Simulation summary

[r2SCAN] MnB2 (space group P6/mmm), +2.4% uniaxial strain along [0001], other dimensions held: average DOS within approximately ±0.4 eV of the Fermi level = 0.151 states/eV per atom, maximum spin magnetic moment on a single atom = 3.098 μB, orbital magnetic moment of the most magnetic element = 0.004 μB, E_strained − E_unstrained = 4.130 meV per atom, stress along the uniaxial loading direction (positive for tension) = 6.710 GPa [lab value: unstrained MnB2 (P6/mmm): ordered moment = 2.6 μB (for Mn, by neutron diffraction)]
[OFR2] Zr2Ti2Si3GeTe4 (space group Fmm2) (remark: doubtful): average DOS within approximately ±0.4 eV of the Fermi level = 0.238 states/eV per atom